Calculated properties

DFT-PBE gives Al1 Zn1 [R-3m] (biaxially strained by +3% in the (0001) plane) a unit-cell edge length a of 2.958 angstrom, a c of 12.95 angstrom, a ρ of 4.687 g/cc, a mean nearest-neighbour distance of 2.753 angstrom, a minimum distance from Zn to its nearest neighbors of 2.753 angstrom and a maximum distance from Zn to its first-shell neighbors of 2.958 angstrom.
DFT-PBEsol predicts that ordered Hf0.25Ti0.75O2 [Cm] (biaxially strained by -1.2% in the (001) plane) has a unit-cell edge length a of 12.28 angstrom, a lattice constant b of 3.753 angstrom, a c of 6.684 angstrom, a ρ of 5.069 g/cc, a mean nearest-neighbour distance of 1.867 angstrom and a minimum distance from Ti to its nearest neighbors of 1.742 angstrom.
r2SCAN+D3(BJ) predicts that alpha-AuO2F6 (-1% axial strain in the [100] direction) has a unit-cell edge length a of 4.673 angstrom, a lattice constant b of 4.970 angstrom, a c of 5.093 angstrom, a ρ of 5.078 g/cc, a mean nearest-neighbour distance of 1.751 angstrom and a minimum distance from Au to its nearest neighbors of 1.916 angstrom. In the lab, AuO2F6 (P-1) shows a = 4.935, b = 4.98, c = 5.013 Å (single crystal, 151 K, single-crystal X-ray diffraction, on the paper's own axes).
DFT-PBE predicts that Nb1 O8 Ti1 V2 [C2/m] (biaxially strained by +1.6% in the (010) plane) has a unit-cell edge length a of 9.497 angstrom, a lattice constant b of 5.870 angstrom, a c of 4.749 angstrom, a ρ of 4.650 g/cc, a mean nearest-neighbour distance of 1.963 angstrom and a minimum distance from O to its nearest neighbors of 1.955 angstrom.
DFT-PBEsol predicts that ordered Hf0.5Zr0.5N [P-6m2] (biaxially strained by -3% in the (0001) plane) has a unit-cell edge length a of 3.048 angstrom, a c of 5.503 angstrom, a ρ of 11.17 g/cc, a mean nearest-neighbour distance of 2.226 angstrom, a minimum distance from Zr to its nearest neighbors of 2.248 angstrom and a maximum distance from Zr to its first-shell neighbors of 2.248 angstrom.
DFT-PBEsol gives Ag1 F6 K2 Tl1 [Fm-3m] a unit-cell edge length a of 8.956 angstrom, a ρ of 4.664 g/cc and a mean nearest-neighbour distance of 2.386 angstrom.
rev-vdW-DF2 predicts that Cu2 Pb1 S5 Sn1 [P3m1] (under an applied pressure of 0.5 GPa) has a unit-cell edge length a of 3.705 angstrom, a c of 14.55 angstrom, a ρ of 5.889 g/cc, a mean nearest-neighbour distance of 2.532 angstrom, a minimum distance from Sn to its nearest neighbors of 2.583 angstrom and a maximum distance from Sn to its first-shell neighbors of 2.760 angstrom.
DFT-r2SCAN gives Mg1 S8 Y4 Zn1 [F-43m] (+1.5% axial strain in the [111] direction) a unit-cell edge length a of 11.08 angstrom, a ρ of 3.431 g/cc, a mean nearest-neighbour distance of 2.529 angstrom, a minimum distance from Mg to its nearest neighbors of 2.478 angstrom, a maximum distance from Mg to its first-shell neighbors of 2.493 angstrom and a mean transverse strain ε_trans of -0.423 %.